Simulation summary

DFT-HSE06 gives orthorhombic La3ScSe4 in Cmmm, No. 65 a computed band gap of 0.00 eV.
r²SCAN+rVV10 predicts that monoclinic K2U2TiTe6 in C2/m, No. 12 has a computed band gap of 0.00 eV.
DFT-r2SCAN predicts that monoclinic AgZn3Al in Cm, No. 8 has a computed band gap of 0.00 eV.
r²SCAN+rVV10 predicts that CsK2Bi2Br9 in P321 has a computed band gap of 2.78 eV.
DFT-r2SCAN gives tetragonal YPd2Ge2 in P4/nmm, No. 129 a computed band gap of 0.00 eV.
DFT-HSE06 predicts that orthorhombic La2(CN2)NCl in Cmmm, No. 65 has a computed band gap of 2.74 eV.
DFT-HSE06 predicts that monoclinic GeH3SCl3 in Cm, No. 8 has a computed band gap of 2.75 eV.
DFT-HSE06 gives 1T-lithium vanadium disulfide a computed band gap of 1.44 eV.
DFT-HSE06 gives monoclinic Sc4SiTe2S in P2/m, No. 10 a computed band gap of 0.00 eV.
DFT-r2SCAN gives orthorhombic Na3ScSi2O7 in Pnma, No. 62 a computed band gap of 4.41 eV.
DFT-HSE06 predicts that Hg2TeBr3 in P21/c has a computed band gap of 2.68 eV. Experimentally, Hg2TeBr3 (P21/c) has a band gap of 2.03 eV (optical absorption edge).
DFT-HSE06 gives AgNO3 in R3c a computed band gap of 3.58 eV.
DFT-r2SCAN predicts that hexagonal CaPd3Ge2 in P6/mmm, No. 191 has a computed band gap of 0.00 eV.
DFT-HSE06 gives monoclinic FeInVF6 in C2, No. 5 a computed band gap of 2.52 eV.
DFT-HSE06 gives SrPb2S3 in Immm a computed band gap of 1.97 eV.
DFT-HSE06 predicts that orthorhombic InCrZrS3 in Cmcm, No. 63 has a computed band gap of 0.00 eV.